Computed values

CoRhAl3 (P3m1) | r2SCAN meta-GGA | volume 14.3 Å³ per atom
hexagonal Li3Sb (No. 194) | RPBE | volume 20.5 Å³ per atom; vs measured: volume 19.88 Å³/atom (diffraction)